Calculated properties

Compound, Symmetry, Method, Atomic volume [Å3/atom], experiment
GaAs (gallium(III) arsenide), "P63/mmc, hexagonal", rVV10, 28.0, GaAs (F-43m): volume = 22.59 Å³/atom (diffraction)